* Ba<sub>2</sub>SrRe<sub>2</sub>O<sub>8</sub> (R-3m, No. 166): HSE06 (remark: not the ground state) theoretical electronic band gap 2.1 eV
* ScGaAlN<sub>3</sub> (Imm2, No. 44): PBEsol incompressibility 228 GPa
* Ir<sub>2</sub>NiAgAl<sub>4</sub> (Cmmm, No. 65): LDA mean density of states in a window of roughly ±0.2 eV centred on E<sub>F</sub> 0.327 states/eV per atom
* BaCaAu<sub>2</sub>P<sub>2</sub> (P-3m1, No. 164): PBEsol mean atomic volume 22 Å³/atom
* B20 NiSi (P2<sub>1</sub>3, No. 198), -1.2% strain applied along the [111] axis: LDA mean density of states in a window of roughly ±0.2 eV centred on E<sub>F</sub> 0.328 states/eV per atom, E<sub>strained</sub> − E<sub>unstrained</sub> 1.081 meV/atom, uniaxial stress (+ tensile, − compressive) -2.458 GPa
* CdTlAsSe (R3m, No. 160): PBEsol mean atomic volume 29 Å³/atom
* BeCdSn<sub>2</sub>As<sub>4</sub> (I-4, No. 82): r2SCAN electron effective mass m* 0.05 m_0
* Al2PSb (R3m), at 4 GPa: PBE0-1/3 theoretical electronic band gap 1.9 eV
* Ta<sub>2</sub>RhAl<sub>3</sub> (P6<sub>3</sub>/mmc, No. 194): SevenNet-l3i5 (machine-learned potential) (remark: without LO-TO splitting) highest Γ-point phonon frequency 576 cm-1
* Cu<sub>2</sub>InBTeSe<sub>3</sub> (P1, No. 1): r2SCAN electron effective mass m* 0.11 m_0
* LaFe<sub>2</sub>Ge<sub>2</sub> (I4/mmm, No. 139): TASK theoretical electronic band gap 0.0 eV [experimental value: band gap = 0 eV (a metal, no gap)]
* RbMgAsBr6 (P312): evGW0@r2SCAN theoretical electronic band gap 5.2 eV